Computed values

- huntite-type GdFe$_{3}$(BO$_{3}$)$_{4}$: rev-vdW-DF2 unit-cell parameter a 9.610 Å, cell parameter along the c axis 7.595 Å; vs experiment: a = 9.52, c = 7.544 Å (297 K, diffraction)